DFT results

1. rhombohedral Cu3SbSe4 [R3m], pressurized to 1.5 GPa: PBE unit-cell parameter a 3.944 angstrom, unit-cell parameter c 40.76 angstrom, density 5.700 g/cm³, average nearest-neighbour interatomic distance 2.418 angstrom, min. Se–1NN distance 2.342 angstrom, d_max from Se to its first coordination shell 2.426 angstrom [experiment: Cu3SbSe4 (sphalerite) at ambient pressure: density 6 g/cm³ (experimental)]
2. Ba3VP3 [P21/c]: PBE unit-cell parameter a 8.620 angstrom, b 12.33 angstrom, unit-cell parameter c 8.522 angstrom, conventional unit-cell parameter β 113.9 degrees
3. rhombohedral Hf2Ti2VN5 [R-3m]: PBE unit-cell parameter a 3.083 angstrom, unit-cell parameter c 37.47 angstrom, density 9.268 g/cm³, average nearest-neighbour interatomic distance 2.164 angstrom, min. N–1NN distance 2.120 angstrom, d_max from N to its first coordination shell 2.236 angstrom
4. orthorhombic tin selenide [Cmcm], -1% uniaxial strain parallel to [100]: rVV10 unit-cell parameter a 4.280 angstrom, b 12.01 angstrom, unit-cell parameter c 4.373 angstrom, density 5.843 g/cm³, average nearest-neighbour interatomic distance 2.769 angstrom, min. Se–1NN distance 2.769 angstrom [experiment: unstrained SnSe (orthorhombic distorted rock salt, Pnma): density 6.18 g/cm³ (300 K)]
5. orthorhombic HfFeSb3 [Pbcm]: PBE unit-cell parameter a 11.59 angstrom, b 6.234 angstrom, unit-cell parameter c 5.818 angstrom
6. MgSnO3 [R3c], -2% uniaxial strain along [0001]: PBEsol unit-cell parameter a 5.282 angstrom, unit-cell parameter c 13.76 angstrom, density 5.723 g/cm³, average nearest-neighbour interatomic distance 2.036 angstrom, min. O–1NN distance 2.035 angstrom, d_max from O to its first coordination shell 2.169 angstrom
7. Pt3Cd4 [C2/m], -1% biaxial strain in the (001) plane: PBE unit-cell parameter a 12.43 angstrom, b 4.428 angstrom, unit-cell parameter c 5.618 angstrom, density 11.77 g/cm³, average nearest-neighbour interatomic distance 2.740 angstrom, min. Pt–1NN distance 2.712 angstrom
8. orthorhombic ordered Ta0.5Nb0.5N [Pmm2]: PBEsol unit-cell parameter a 2.865 angstrom, b 2.931 angstrom, unit-cell parameter c 5.074 angstrom, density 11.76 g/cm³, average nearest-neighbour interatomic distance 2.209 angstrom
9. orthorhombic ordered Ba0.5Ca0.5TiO3 [Amm2], -1% biaxial strain parallel to (001): PBE unit-cell parameter a 7.764 angstrom, b 5.577 angstrom, unit-cell parameter c 5.749 angstrom, density 4.924 g/cm³, average nearest-neighbour interatomic distance 2.022 angstrom, min. Ba–1NN distance 2.779 angstrom
10. orthorhombic Hf3MoN4 [Pmn2_1], +1.6% uniaxial strain parallel to [001]: LDA unit-cell parameter a 5.683 angstrom, b 5.941 angstrom, unit-cell parameter c 5.238 angstrom, density 12.91 g/cm³, average nearest-neighbour interatomic distance 2.211 angstrom, min. Mo–1NN distance 2.199 angstrom
11. orthorhombic CsGeI2Br [Pmmm], +0.8% biaxial strain parallel to (001): PBEsol unit-cell parameter a 4.368 angstrom, b 5.504 angstrom, unit-cell parameter c 7.910 angstrom, density 4.709 g/cm³, average nearest-neighbour interatomic distance 3.091 angstrom, min. I–1NN distance 2.999 angstrom
12. rutile titanium dioxide: PBEsol unit-cell parameter a 4.594 angstrom, unit-cell parameter c 2.943 angstrom, density 4.271 g/cm³, average nearest-neighbour interatomic distance 1.944 angstrom, min. Ti–1NN distance 1.944 angstrom, d_max from Ti to its first coordination shell 1.977 angstrom [experiment: a = 4.587, c = 2.954 Å (rutile, low temperature), density 4.25 g/cm³ (rutile)]
13. orthorhombic ordered Na0.5Li0.5CrF4 [Immm], +1.6% biaxial strain parallel to (100): PBEsol unit-cell parameter a 6.022 angstrom, b 6.667 angstrom, unit-cell parameter c 7.263 angstrom, density 3.256 g/cm³, average nearest-neighbour interatomic distance 1.937 angstrom, min. Cr–1NN distance 1.876 angstrom
14. VTaGe4 [Pmc21], +2% uniaxial strain along [001]: r2SCAN unit-cell parameter a 3.423 angstrom, b 8.709 angstrom, unit-cell parameter c 6.510 angstrom, density 8.941 g/cm³, average nearest-neighbour interatomic distance 2.597 angstrom, min. Ta–1NN distance 2.672 angstrom
15. tetragonal Fe2Co2N [P4/mmm]: PBE unit-cell parameter a 3.784 angstrom, unit-cell parameter c 3.683 angstrom, density 7.669 g/cm³, average nearest-neighbour interatomic distance 2.021 angstrom, min. Co–1NN distance 1.842 angstrom, d_max from Co to its first coordination shell 2.676 angstrom
16. trigonal FePtNi [P3m1], +0.8% biaxial strain parallel to (11-20): PBEsol unit-cell parameter a 2.652 angstrom, unit-cell parameter c 6.304 angstrom, density 13.48 g/cm³, average nearest-neighbour interatomic distance 2.514 angstrom, min. Ni–1NN distance 2.459 angstrom, d_max from Ni to its first coordination shell 2.684 angstrom
17. rhombohedral FeNi2TeO6 [R3], +2% biaxial strain parallel to (0001): PBE (remark: not the ground state) unit-cell parameter a 5.334 angstrom, unit-cell parameter c 13.65 angstrom, density 5.878 g/cm³, average nearest-neighbour interatomic distance 2.038 angstrom, min. Fe–1NN distance 2.012 angstrom, d_max from Fe to its first coordination shell 2.213 angstrom
18. rhombohedral CuGaSTe [R3m], +2% uniaxial strain parallel to [0001]: PBEsol unit-cell parameter a 3.954 angstrom, unit-cell parameter c 19.98 angstrom, density 5.395 g/cm³, average nearest-neighbour interatomic distance 2.351 angstrom, d_max from S to its first coordination shell 2.311 angstrom, mean lateral strain ε_lat -0.381 %
19. hexagonal beryllium [P6_3/mmc]: PBEsol unit-cell parameter a 2.257 angstrom, unit-cell parameter c 3.562 angstrom, density 1.905 g/cm³, average nearest-neighbour interatomic distance 2.207 angstrom, shortest Be nearest-neighbor distance 2.207 angstrom [experiment: a = 2.27, c = 3.59 Å (hexagonal), density 1860 kg/m³ (250 K)]
20. hexagonal MoSeTe [P6_3mc]: rev-vdW-DF2 unit-cell parameter a 3.418 angstrom, unit-cell parameter c 13.49 angstrom, density 7.359 g/cm³, average nearest-neighbour interatomic distance 2.610 angstrom
21. tetragonal LaBi2O4Cl [P4/mmm]: PBEsol unit-cell parameter a 3.934 angstrom, unit-cell parameter c 9.006 angstrom, density 7.819 g/cm³, average nearest-neighbour interatomic distance 2.414 angstrom, min. La–1NN distance 2.476 angstrom, d_max from La to its first coordination shell 2.476 angstrom [experiment: a = 3.955, c = 9.127 Å (X-ray and neutron powder diffraction)]
22. Hf2TiO6 [Immm]: PBE unit-cell parameter a 3.551 angstrom, b 5.000 angstrom, unit-cell parameter c 10.56 angstrom, density 8.871 g/cm³, average nearest-neighbour interatomic distance 2.135 angstrom
23. rhombohedral ScBi2FeO6 [R3]: PBE unit-cell parameter a 5.714 angstrom, unit-cell parameter c 14.40 angstrom, density 7.519 g/cm³, average nearest-neighbour interatomic distance 2.071 angstrom, min. Fe–1NN distance 1.980 angstrom, d_max from Fe to its first coordination shell 2.199 angstrom
24. tetragonal HoFe4Ni5Si4 [I4/mcm]: PBE unit-cell parameter a 7.772 angstrom, unit-cell parameter c 11.44 angstrom
25. monoclinic titanium orthosilicate [P2]: r2SCAN unit-cell parameter a 5.244 angstrom, b 9.455 angstrom, unit-cell parameter c 5.914 angstrom, density 2.378 g/cm³, average nearest-neighbour interatomic distance 1.683 angstrom, conventional unit-cell parameter β 91.08 degrees
26. monoclinic YLuTa2O8 [P2]: PBE unit-cell parameter a 5.100 angstrom, b 5.581 angstrom, unit-cell parameter c 5.283 angstrom, density 8.365 g/cm³, average nearest-neighbour interatomic distance 1.986 angstrom, conventional unit-cell parameter β 95.65 degrees
27. orthorhombic ordered CsSn0.5Ge0.5Br1.5Cl1.5 [Pmmm], -1.5% biaxial strain parallel to (001): PBEsol unit-cell parameter a 5.395 angstrom, b 5.549 angstrom, unit-cell parameter c 10.75 angstrom, density 4.145 g/cm³, average nearest-neighbour interatomic distance 2.901 angstrom, min. Cl–1NN distance 2.601 angstrom
28. monoclinic GeSi3C3Sn [Pm]: LDA unit-cell parameter a 5.632 angstrom, b 3.311 angstrom, unit-cell parameter c 5.854 angstrom, density 4.740 g/cm³, average nearest-neighbour interatomic distance 1.967 angstrom, conventional unit-cell parameter β 90.08 degrees
29. cubic B4PN3 [P-43m]: PBEsol unit-cell parameter a 3.875 angstrom, density 3.317 g/cm³, average nearest-neighbour interatomic distance 1.660 angstrom
30. rhombohedral LiMn8O13 [R-3]: PBE+U unit-cell parameter a 7.816 angstrom, unit-cell parameter c 14.22 angstrom
31. tetragonal ordered Sn0.25Ge0.25Si0.5N [I-4], pressurized to 8 GPa: r2SCAN unit-cell parameter a 5.135 angstrom, unit-cell parameter c 7.300 angstrom, density 5.236 g/cm³, average nearest-neighbour interatomic distance 1.902 angstrom, mean bond length between the Sn site and its 4 nearest neighbours 2.475 angstrom
32. hexagonal tantalum nitride [P6_3/mmc], -3% biaxial strain parallel to (0001): r2SCAN unit-cell parameter a 2.820 angstrom, unit-cell parameter c 5.967 angstrom, density 15.76 g/cm³, average nearest-neighbour interatomic distance 2.208 angstrom, min. N–1NN distance 2.208 angstrom, d_max from N to its first coordination shell 2.208 angstrom [experiment: unstrained TaN (P63/mmc): a = 3.048, c = 4.918 Å (diffraction); unstrained TaN (ε, hexagonal, P-62m): density 13800 kg/m³, or 13.8 g/cm³]